LiLa$_{2}$RuO$_{6}$ (space group C2/m, no. 12), Co at the Ru position, 1 in 4 by HSE (remark: not the ground state) => calculated width of the largest electronic gap close to E$_{F}$ 0.819 eV, calculated E$_{LUMO}$ − E$_{HOMO}$ 0.236 eV, M$_{tot}$ per cell 9 μB, maximum atom-resolved spin moment 1.787 μB
V$_{3}$SnO$_{8}$ (space group P1, no. 1), Cr at the vanadium position (site 3 of 3), 1 in 9 by HISS => calculated width of the largest electronic gap close to E$_{F}$ 3.301 eV, calculated E$_{LUMO}$ − E$_{HOMO}$ 3.301 eV, M$_{tot}$ per cell 10 μB, maximum atom-resolved spin moment 2.575 μB
InAl$_{4}$N$_{2}$P$_{3}$ (space group R3m, no. 160), As at the P position (site 2 of 3), 8.33% As by HISS => calculated width of the largest electronic gap close to E$_{F}$ 0.908 eV, calculated E$_{LUMO}$ − E$_{HOMO}$ 0.908 eV
Sb₂SSeTe, neutral missing sulfur atom (site 1 of 2) in a sheet, 20-atom host supercell by HSEsol => calculated width of the largest electronic gap close to E$_{F}$ 0.782 eV, calculated E$_{LUMO}$ − E$_{HOMO}$ 0.233 eV
Zn$_{8}$S$_{3}$Se$_{4}$Te (space group Pm, no. 6), neutral Se interstitial, 32-atom cell by r2SCAN+D4 => calculated width of the largest electronic gap close to E$_{F}$ 1.413 eV, calculated E$_{LUMO}$ − E$_{HOMO}$ 1.413 eV
CdHgSeTe (space group R3m, no. 160), neutral vacancy on the Hg sublattice, 28-atom cell by HSE => calculated width of the largest electronic gap close to E$_{F}$ 0.712 eV, calculated E$_{LUMO}$ − E$_{HOMO}$ 0.000 eV
TlCu$_{2}$BiCl$_{6}$ (space group R$\bar{3}$, no. 148), Sb at the Bi position, 1 in 4 by HSE => calculated width of the largest electronic gap close to E$_{F}$ 3.211 eV, calculated E$_{LUMO}$ − E$_{HOMO}$ 3.211 eV
HfSnS2Se2 (space group C2), neutral S-on-Sn antisite, 24-atom cell by HSE => calculated width of the largest electronic gap close to E$_{F}$ 0.613 eV, calculated E$_{LUMO}$ − E$_{HOMO}$ 0.613 eV
chalcopyrite copper aluminum ditelluride, Ga at the Cu position, 1 in 10 by r²SCAN => calculated width of the largest electronic gap close to E$_{F}$ 0.949 eV, calculated E$_{LUMO}$ − E$_{HOMO}$ 0.949 eV [measured: undoped CuAlTe2 (I-42d): band gap 2.06 eV (approximate)]
Na$_{2}$PbGeSe$_{4}$ (space group Cm, no. 8) by PBEsol+D3(BJ) => calculated width of the largest electronic gap close to E$_{F}$ 1.305 eV, calculated E$_{LUMO}$ − E$_{HOMO}$ 1.305 eV
Cd2Zn3S3Se2 (space group Imm2), neutral Se vacancy (next to 4 Zn), 30-atom cell by HISS => calculated width of the largest electronic gap close to E$_{F}$ 2.513 eV, calculated E$_{LUMO}$ − E$_{HOMO}$ 2.513 eV
CoSb$_{2}$O$_{6}$ (cobalt antimonate) (space group P$\bar{3}$1m, no. 162), neutral antisite Co on the Sb sublattice, 27-atom cell by B3PW91 (remark: not the ground state; doubtful) => calculated width of the largest electronic gap close to E$_{F}$ 1.435 eV [measured: undoped CoSb2O6 (P42/mnm): optical gap 1.82 eV (powder, UV-visible spectroscopy)]
Be2SnSiAs4 (space group I-4), Bi substituting for As, 5% Bi by DSH => calculated width of the largest electronic gap close to E$_{F}$ 1.221 eV, calculated E$_{LUMO}$ − E$_{HOMO}$ 1.221 eV
Al$_{2}$BAs$_{3}$ (space group Imm2, no. 44), P at the As position (next to 2 Al and 2 B), 1 in 27 by DD-RSH-CAM => calculated width of the largest electronic gap close to E$_{F}$ 1.404 eV, calculated E$_{LUMO}$ − E$_{HOMO}$ 1.404 eV
GaAl$_{2}$As$_{3}$ (space group Pm, no. 6) by r²SCAN => calculated width of the largest electronic gap close to E$_{F}$ 1.771 eV, calculated E$_{LUMO}$ − E$_{HOMO}$ 1.771 eV
FePS (space group P21/c) by GW (G0W0 from r2SCAN) => calculated width of the largest electronic gap close to E$_{F}$ 0.928 eV, calculated E$_{LUMO}$ − E$_{HOMO}$ 0.928 eV [measured: band gap 0.25 eV (arsenopyrite type, ceramic, thermal gap, from resistivity above 500 K, resistivity vs temperature)]
Y$_{2}$ScAlO$_{6}$ (space group R$\bar{3}$, no. 148) by revM11 => calculated width of the largest electronic gap close to E$_{F}$ 11.92 eV, calculated E$_{LUMO}$ − E$_{HOMO}$ 11.92 eV
Ag8SeTe3 (space group P1), neutral Ag vacancy (next to 3 Ag and 3 Te), 24-atom cell by HSE => calculated width of the largest electronic gap close to E$_{F}$ 0.688 eV, calculated E$_{LUMO}$ − E$_{HOMO}$ 0.000 eV
NaAg$_{2}$Cl$_{3}$ (space group I4/mmm, no. 139), I at the Cl position (next to 5 Ag and 1 Na), 1 in 15 by vdW-DF-cx => calculated width of the largest electronic gap close to E$_{F}$ 1.176 eV, calculated E$_{LUMO}$ − E$_{HOMO}$ 1.176 eV
cristobalite-like GeSe2 (space group I-42d), Ta substituting for Ge, 1 in 10 by HSE => calculated width of the largest electronic gap close to E$_{F}$ 0.929 eV, calculated E$_{LUMO}$ − E$_{HOMO}$ 0.785 eV, M$_{tot}$ per cell 1 μB, maximum atom-resolved spin moment 0.528 μB [measured: undoped GeSe2 (amorphous): optical gap 2.18 eV (298 K, Tauc gap)]
Rb2NaCrCl6 (space group Fm-3m), V substituting for Cr, 1 in 4 by r²SCAN (remark: doubtful) => calculated width of the largest electronic gap close to E$_{F}$ 1.228 eV
InGaS$_{3}$ (space group P6$_{1}$, no. 169) by HSE => calculated width of the largest electronic gap close to E$_{F}$ 3.210 eV, calculated E$_{LUMO}$ − E$_{HOMO}$ 3.210 eV [measured: band gap 2.73 eV (imaging spectroscopic ellipsometry)]
SnGe$_{2}$Si$_{4}$ (space group Cm, no. 8), Bi at the Sn position (next to 4 Si), 1 in 6 by HSE => calculated width of the largest electronic gap close to E$_{F}$ 0.316 eV, calculated E$_{LUMO}$ − E$_{HOMO}$ 0.000 eV
wurtzite-derived zinc silicon nitride, Ag at the Zn position, 1 in 8 by DSH => calculated width of the largest electronic gap close to E$_{F}$ 2.732 eV, M$_{tot}$ per cell 1 μB, maximum atom-resolved spin moment 0.305 μB